| Crystal | Symmetry | System | Method | Remark | Volume [Å³/atom] | lab value |
|---|---|---|---|---|---|---|
| Hg$_2$SeTe | P3m1 | - | r²SCAN | - | 32.5 | - |
| MgHg$_2$Zn$_2$Se$_5$ | I-4m2 | - | DFT-LDA | - | 25.0 | - |
| Sn$_2$GeSi | Fmm2 | -1.5% biaxial strain in the (100) plane | GGA-PBEsol | - | 28.8 | - |
| B2 NiAl | Pm-3m | +2% uniaxial strain along [110] | revTPSS | - | 11.8 | unstrained NiAl (Pm-3m): volume 11.96 Å³/atom (diffraction) |
| RuO$_2$ | P4$_2$/mnm | - | GFN1-xTB (tight binding) | - | 10.5 | volume 10.45 Å³/atom (diffraction) |
| Pd$_5$Sn | C2 | - | AM05 | - | 15.3 | - |
| Ti$_4$Ru$_3$Ag | Pmmm | - | r2SCAN+D3(BJ)-ATM+SOC | - | 14.9 | - |
| Sr$_2$PdSe | R-3m | - | MACE-MPA-0 (machine-learned potential) | - | 31.4 | - |
| Ba$_2$Cu$_2$In | Immm | - | GGA-PBEsol | - | 26.6 | - |
| Ce$_6$Ga$_2$ON | Fm-3m | - | r²SCAN | doubtful | 23.4 | - |
| MgCdHg$_2$S$_4$ | Cm | - | GGA-PBEsol | - | 24.5 | - |
| monoclinic HfO$_2$ | P2$_1$/c | +1% biaxial strain in the (010) plane | r²SCAN | - | 11.5 | unstrained HfO2 (P21/c): volume 11.53 Å³/atom (diffraction) |
| KRbMg$_3$GeP$_4$ | P2 | - | GGA-PBEsol | - | 24.6 | - |
| CsAgO$_2$ | C2/c | - | TM | - | 23.8 | - |
| SiGe | Pnnm | - | PET-OMat-S (machine-learned potential) | - | 21.9 | - |
| B2 PdCu | Pm-3m | -1.5% biaxial strain in the (111) plane | GGA-PBEsol | - | 12.8 | unstrained PdCu (Pm-3m): volume 13.34 Å³/atom (diffraction) |